Within RPBE, CaGeO3 perovskite (Pnma) is found to have a mean atomic volume of 11.1 Å3/atom. Experiment gives it a volume of 10.32 Å³/atom (diffraction).
B4C (Cm) was studied in revTPSS (remark: in the model cell's axes, which needn't be the real crystal's), where its elastic stiffness c11 equals 501 GPa, its elastic stiffness c12 equals 106 GPa, its elastic stiffness c13 equals 95.1 GPa, its elastic stiffness c33 equals 558 GPa, its elastic stiffness c44 equals 200 GPa and its elastic stiffness c66 equals 187 GPa.